Calculated properties

| compound | space group | system | functional | remark | result | lab value |
|---|---|---|---|---|---|---|
| Y3NiZn2Al3 | P-62m | (10-10) surface, 12.0 Å film | DFT (r2SCAN) | doubtful: the k-mesh, or the interpolation on it, may be too coarse | D(E) averaged from about 0.2 eV below to about 0.2 eV above EF 0.655 states/eV per atom | - |
| ThCr2Si2-type TbIr2Si2 | - | - | DFT (PBEsol) | - | cell length a 4.036 Å; length of lattice vector c 9.907 Å; density ρ 12.34 g/cm^3; mean nearest-neighbour distance 2.529 Å; minimum nearest-neighbour distance 2.388 Å | a = 4.04, c = 9.94 Å (diffraction) |
| anatase TiO2 | I41/amd | - | DFT (PBEsol) | - | volume 11.3 A^3/atom | volume = 11.17 Å³/atom (diffraction) |
| tetragonal intermetallic Ag9In2Ga | P4/mmm | neutral In monovacancy, supercell of 24 atoms | hybrid DFT (HSE06) | - | D(E) averaged from about 0.4 eV below to about 0.4 eV above EF 0.265 states/eV per atom | - |
| AuZn2Ga | - | (110) film, about 7 Å thick | rMS-RPBEl | doubtful | WF 4.31 eV | - |
| cubic intermetallic Mo7Ni | Im-3m | neutral Ni monovacancy, supercell of 32 atoms | DFT (r2SCAN) | - | average displacement of first-nearest-neighbor atoms away from the defect site -0.043 Å; largest displacement magnitude among host-lattice atoms 0.043 Å | - |
| tetragonal CsNa2CuS2 (cesium sodium copper sulfide) | I4/mmm | (100)-oriented surface, film thickness 7.4 Å | DFT (r2SCAN) | doubtful: it includes the strain energy of another functional's geometry | surface energy 0.41 J m-2 | - |
| hexagonal intermetallic YbMgSn | P-62m | - | DFT (r2SCAN) | doubtful | E_f -0.63 eV per atom | - |
| tetragonal intermetallic IrPt4Pd3 | I4/mmm | - | PET-OMat-S (machine-learned potential) | - | lowest optical phonon frequency at Γ (imaginary shown as negative) 75.88 cm-1 | - |
| hexagonal Rb2NaAs (rubidium sodium arsenide) | P63/mmc | (11-20)-oriented surface, film thickness 10.8 Å | DFT-LDA | - | ionisation energy 2.82 eV | - |
| monoclinic RbTlS (rubidium thallium sulfide) | C2/m | (110)-oriented surface, film thickness 16.8 Å | hybrid DFT (HSE06) | - | ionisation energy 3.98 eV | - |
| Y2Cu6Al | P-3m1 | Sc substituting for Y, 1 in 6 | MVS | - | D(E) averaged from about 0.4 eV below to about 0.4 eV above EF 0.461 states/eV per atom | - |